DFT (r2SCAN) predicts that L12 AgCu₃ [Pm3̄m, No. 221] (+1% (001) biaxial strain) has a volume per atom of 13 Å^3/atom.
GFN1-xTB (tight binding) gives InN (indium(III) nitride) (-0.5% [0001] uniaxial strain) a volume per atom of 17 Å^3/atom. Experiment gives unstrained InN (P63mc) a volume of 15.39 Å³/atom (diffraction).
DFT (PBE) gives CoLiNbZr [Pmm2, No. 25] a theoretical energy gap of 0.0 eV.
mBJ predicts that C₄HfSi₃ [P3m1, No. 156] (pressurized to 3 GPa) has a conduction-band effective mass of 0.55 m_e.
DFT (PBEsol) gives Al₅Cd₃ [P2/m, No. 10] a theoretical energy gap of 0.0 eV.
DFT (PBEsol) gives Al₂GaN₅Sc₂ [R3̄m, No. 166] a ΔEf of -1.4 eV per atom.
DFT (LDA) predicts that orthorhombic calcium hafnate has a theoretical energy gap of 4.5 eV.
DFT (PBE) gives F₆KMg₂Rb [Fm3̄m, No. 225] a lowest ω_opt(Γ) (< 0 if imaginary) of 107.5 1/cm, a ⟨ε∞⟩ of 2.127, a zero-frequency electronic refractive index (directional average) of 1.458 and a double refraction (ne − no) of 0.000.
DFT (LDA) predicts that a nanosheet of MoSe₂ (molybdenum diselenide) has a theoretical energy gap of 1.6 eV.
DFT (PBEsol) predicts that Ga₄Na [I4/mmm, No. 139] (-3.6% (001) biaxial strain) has a N(E) within ~0.2 eV of EF of 0.189 states/eV per atom, an energy difference ΔE with respect to the unstrained lattice of 18.02 meV per atom and an average in-plane stress (tensile positive) of -4.297 GPa.
DFT (PBEsol) gives CHf₂N [R3̄m, No. 166] (ε_biax = +1% in the (0001) plane, all other strains zero) (remark: doubtful) an energy difference ΔE with respect to the unstrained lattice of 4.747 meV per atom.
HSE06@PBE gives BaCaO₆Zr₂ [I4̄2m, No. 121] (at the lattice parameters of BaSrZr₂O₆) a theoretical direct gap Eg,dir of 5.429 eV.